Calculated properties

When orthorhombic InS in Fmm2, no. 42 is calculated with rVV10, the average volume per atom is 28 Å3/atom. Experiment gives InS (Pnnm) a volume of 23.29 Å³/atom (diffraction).

When AgCuIn2Te4 in I-42m (+1% biaxial strain in the (001) plane) is calculated with PET-OMat-S (machine-learned potential), the average volume per atom is 33 Å3/atom.

We ran hybrid DFT (HSE06) on hexagonal HfMoNi6 in P-6m2, no. 187 and found that its average volume per atom is 12 Å3/atom.

We ran r2SCAN+D3(BJ)-ATM on AlNbO4 in F-43m (at 8 GPa) and found that its average volume per atom is 22 Å3/atom.

When rhombohedral InGa3AsBi3 in R3m, no. 160 is calculated with DFT (r2SCAN), the average volume per atom is 31 Å3/atom.

When CdTlF6 in P-1 is calculated with r2SCAN+D3(BJ), the average volume per atom is 15 Å3/atom.

We ran r2SCAN+rVV10 on HgZn3Se2Te2 in R3m and found that its average volume per atom is 27 Å3/atom.

We ran PET-OMAD-S (machine-learned potential) on rhombohedral SrNiF6 in R-3m, no. 166 (at 12 GPa) and found that its average volume per atom is 11 Å3/atom. Experimentally, SrNiF6 (R-3m) at ambient pressure has a volume of 12.02 Å³/atom (diffraction).

When tetragonal Ag2TlBSe4 in I-4, no. 82 is calculated with hybrid DFT (HSE06), the average volume per atom is 24 Å3/atom.

We ran hybrid DFT (HSE06) on orthorhombic Be2Hg2STe3 in Pmm2, no. 25 (-2% biaxial strain in the (001) plane) and found that its average volume per atom is 25 Å3/atom.

We ran DFT (r2SCAN) on trigonal NaScSe2 in P-3m1, no. 164 and found that its average volume per atom is 23 Å3/atom.

When rhombohedral CdSiF6 in R-3, no. 148 is calculated with PET-MAD-S 1.6 (machine-learned potential), the average volume per atom is 12 Å3/atom.

We ran DFT (r2SCAN) on MnGa in P213 and found that its average volume per atom is 14 Å3/atom.

We ran DFT (PBEsol) on Mg2GeSe4 in Fd-3m (at 1.5 GPa) and found that its average volume per atom is 22 Å3/atom.

We ran WC on monoclinic Ga2TeSSe in Cc, no. 9 and found that its average volume per atom is 28 Å3/atom.

When rhombohedral LaPdCuGa in R3m, no. 160 is calculated with vdW-DF-cx, the average volume per atom is 20 Å3/atom.